DFT results

## Ba2Mn2PO3F7 (P21/c)
r2SCAN+U results
largest spin moment within a sphere: 4.19 μB
best other order less best altermagnet: -1.3 meV per magnetic atom

## CaLaFeTiO6 (Pc)
r2SCAN+U results
largest spin moment within a sphere: 3.99 μB
best other order less best altermagnet: -11 meV per magnetic atom

## Mg8V5O16 (P1)
r2SCAN+U results
largest spin moment within a sphere: 1.50 μB

## Na2Mn2Cl7 (C2/m)
r2SCAN+U+rVV10 results
largest spin moment within a sphere: 4.08 μB

## Sr2Ag3RuO6 (C2/m)
DFT (r2SCAN) results
largest spin moment within a sphere: 1.59 μB

## SrLaZnRuO6 (Pc)
DFT (r2SCAN) results
largest spin moment within a sphere: 1.55 μB
best other order less best altermagnet: -2.4 meV per magnetic atom

## quadruple perovskite strontium copper titanate
r2SCAN+U results
largest spin moment within a sphere: 0.69 μB

## CeMnGe (P4/nmm)
DFT (r2SCAN) results
largest spin moment within a sphere: 3.80 μB
experiment: ordered moment = 2.3 μB (for Mn, 295 K, neutron powder diffraction)

## Rb3CdNi2F9 (P-3m1)
r2SCAN+U results
largest spin moment within a sphere: 1.75 μB

## TaCoNi6 (P4/mmm)
DFT (r2SCAN) results
largest spin moment within a sphere: 2.15 μB

## Ba3Cu2HgO6 (P4/mmm)
r2SCAN+U results
largest spin moment within a sphere: 0.55 μB

## B33 zirconium cobalt
DFT (r2SCAN) results
largest spin moment within a sphere: 0.98 μB

## FePd2Se2 (Ibam)
DFT (r2SCAN) results
largest spin moment within a sphere: 2.75 μB

## Ba7Al3N2 (P2/m)
DFT (r2SCAN) results
largest spin moment within a sphere: 0.33 μB

## Ba2CaCuNi2F14 (C2/c)
r2SCAN+U results
largest spin moment within a sphere: 0.93 μB
mean spin splitting in the top 1 eV of filled states: 0.011 eV
mean spin splitting in the bottom 1 eV of empty states: 0.019 eV
best other order less best altermagnet: 0.1 meV per magnetic atom

## NaNiZr2F11 (C2/m)
r2SCAN+U results
largest spin moment within a sphere: 1.77 μB

## Mg2AlCr3S8 (R-3m)
DFT (r2SCAN) results
largest spin moment within a sphere: 2.79 μB

## Pd3SnO6 (Cmmm)
DFT (r2SCAN) results
largest spin moment within a sphere: 0.56 μB
best other order less best altermagnet: -18 meV per magnetic atom

## YIn (P4/mmm)
DFT (r2SCAN) results
largest spin moment within a sphere: 0.21 μB

## CoRh5 (Pmmm)
DFT (r2SCAN) results
largest spin moment within a sphere: 2.18 μB

## EuGe2 (Cmmm)
DFT (r2SCAN) results
largest spin moment within a sphere: 6.79 μB

## Tl3Ni2F7 (Cmmm)
r2SCAN+U+rVV10 results
largest spin moment within a sphere: 1.73 μB

## iron thiogallate (I-4)
DFT (r2SCAN) results
largest spin moment within a sphere: 3.30 μB

## CrMn4Ga (C2/m)
DFT (r2SCAN) results
largest spin moment within a sphere: 3.75 μB